1. ThOTe (space group P4/nmm, tetragonal): DFT (PBE) volume 22.0 Å³ per atom [experiment: volume = 21.47 Å³/atom (diffraction)]
2. Sr$_2$La$_4$Ni$_3$O$_{11}$ (space group Immm, orthorhombic): r²SCAN+U formation energy -2.83 eV per atom
3. UXeF9 (space group P-1): r²SCAN+D4 net magnetic moment 0.00 μB per atom
4. TiPtBe$_2$ (space group Fm$\bar{3}$m, cubic): r2SCAN meta-GGA volume 11.6 Å³ per atom